Calculated properties

formula, symmetry, case, method, result, experimental value
CsSn2F5, No. 139, -, WC, lowest optical phonon at the zone centre (negative if imaginary) 68.81 cm⁻¹, -
In2ScAlO6, No. 148, -, PBEsol, lowest optical phonon at the zone centre (negative if imaginary) 103.4 cm⁻¹; mean electronic relative permittivity 4.700; mean lattice thermal conductivity at 300 K 4.390 W/(m K); lattice thermal conductivity across the c axis at 300 K 4.523 W/(m K); lattice thermal conductivity along the c axis at 300 K 4.125 W/(m K); mean lattice thermal conductivity at 300 K with a single isotope of each element 4.392 W/(m K), -
ordered Fe4CoSn0.5Si0.5, No. 139, -, PBEsol, lowest optical phonon at the zone centre (negative if imaginary) 128.0 cm⁻¹, -
Ta2Mo3, No. 166, lattice parameters set to V2Mo3 values, PBEsol, lowest optical phonon at the zone centre (negative if imaginary) 186.6 cm⁻¹, -
CuZn2AlS4, I-42m, -, r2SCAN, lowest optical phonon at the zone centre (negative if imaginary) 86.85 cm⁻¹; mean lattice thermal conductivity at 300 K 12.14 W/(m K); lattice thermal conductivity across the c axis at 300 K 11.99 W/(m K); lattice thermal conductivity along the c axis at 300 K 12.43 W/(m K); mean lattice thermal conductivity at 300 K with a single isotope of each element 12.30 W/(m K), -
Y2Sc3In2N7, No. 160, (0001)-plane biaxial strain: -1.5%, PBEsol, lowest optical phonon at the zone centre (negative if imaginary) 63.95 cm⁻¹, -
2H-WSe2, -, (0001)-plane biaxial strain: +4.5%, r2SCAN+rVV10, lowest optical phonon at the zone centre (negative if imaginary) 20.75 cm⁻¹; mean lattice thermal conductivity at 300 K 30.29 W/(m K); lattice thermal conductivity across the c axis at 300 K 44.23 W/(m K); lattice thermal conductivity along the c axis at 300 K 2.417 W/(m K); mean lattice thermal conductivity at 300 K with a single isotope of each element 31.99 W/(m K), "unstrained WSe2 (P63/mmc): thermal conductivity 2.2 W/(m K) (along c, 295 K, time-domain thermoreflectance), thermal conductivity 40 W/(m K) (in the basal plane, 295 K, time-domain thermoreflectance), thermal conductivity 2.45 W/(m K) (along c, 295 K, time-domain thermoreflectance)"
V4NiPd, No. 65, -, HSE06, lowest optical phonon at the zone centre (negative if imaginary) 84.24 cm⁻¹, -